Simulation summary

Crystal & Symmetry & Case & Functional & Result & observed \\
\hline
orthorhombic CsH2AsO4 & - & - & DD-r2SCANH with spin-orbit coupling & theoretical band gap 8.66 eV & - \\
FePbAs & P4/nmm & - & r2SCAN+rVV10 & volume 21.2 Å³/atom & - \\
Mn3Cu3GeAs2 & Pmmn & - & r2SCAN & largest atomic moment 3.92 μB; magnetisation 0.00 T; size of the spin polarisation at Fermi level 0.0 %; lead of parallel spins over the best other order -141 meV per magnetic atom & - \\
MnReCl6 & R3 & - & r2SCAN with spin-orbit coupling in second variation & anisotropy constant K in r2SCAN -0.58 MJ/m³; anisotropy energy per magnetic atom in r2SCAN -0.350 meV; orbital moment of the most magnetic atom in r2SCAN 0.005 μB & - \\
Nb3V3Sn2 & R32 & - & PBE & shear modulus 23 GPa; Young's modulus 65 GPa & - \\
FeVMoO7 & Pm & - & PBE & density 1.57 g/cm³; energy above competing phases 49 meV/atom; cohesive energy 5.73 eV/atom & - \\
HfNi4Ir & F-43m & - & r2SCAN & net magnetic moment 0.27 μB/atom & - \\
Na2PtO2 & Immm & - & HSE06 & theoretical least direct gap 3.22 eV; density 6.66 g/cm³; energy above competing phases -74 meV/atom & - \\
ZrSn2O6 & P42/mnm & - & HSE06 & theoretical band gap 4.33 eV & - \\
EuW2Si2N & P4/mmm & - & r2SCAN & net magnetic moment 1.11 μB/atom & - \\
CaIn2Bi2 & P6_3/mmc & - & PBE & formation energy -0.31 eV/atom & - \\
NiScO3 & C2/m & - & r2SCAN+U & density 4.30 g/cm³ & - \\
Li3Ni4Al3O10 & Pm & - & r2SCAN+U & largest atomic moment 1.66 μB; magnetisation 0.00 T & - \\
Mn2C & I4_1/amd & - & r2SCAN & formation energy 0.00 eV/atom & - \\
double perovskite Ba2FeWO6 & Fm-3m & - & r2SCAN & largest atomic moment 3.64 μB; magnetisation 0.35 T; size of the spin polarisation at Fermi level 100 % & Ba2FeWO6 (I4/m): ordered moment = 3.49 μB (for Fe, 10 K, neutron powder diffraction) \\
Li2SrSnS4 & I-42m & - & HSE06 & theoretical least direct gap 3.65 eV & band gap = 3.1 eV (powder, optical absorption edge) \\
PbHfF6 & R-3m & - & r2SCAN & volume 14.3 Å³/atom & - \\
CePt4Al4 & P4/nmm & - & the Hubbard-I limit (on PBEsol, with multiplets scaled to measurement) & f ion's valence in the Hubbard-I limit 3; energy to bring an electron from the filled bands into the f shell, in the Hubbard-I limit 3.9 eV & - \\
CsPtBi & P2_13 & - & r2SCAN & density 8.47 g/cm³; cohesive energy 3.28 eV/atom; states at Fermi level 0.23 per eV per atom & - \\
Cs2SrBrCl3 & Pnma & - & r2SCAN & density 3.16 g/cm³; energy above competing phases 12 meV/atom; cohesive energy 3.65 eV/atom & - \\
CaLu2O4 & Fd-3m & gap: HSE06, wavelength: 589, thickness: 500 & r2SCAN with independent particles and HSE06's gap, at long wavelengths & long-wave refractive index by independent particles 1.86; long-wave birefringence by independent particles 0.000 & - \\
V5B2P & I4/mcm & - & PBE & net magnetic moment 0.00 μB/atom & - \\
SrLaFeTiO6 & F-43m & - & r2SCAN+U & formation energy -3.11 eV/atom & - \\
RbBi2F7 & C2/m & - & HSE06 & theoretical band gap 6.39 eV & - \\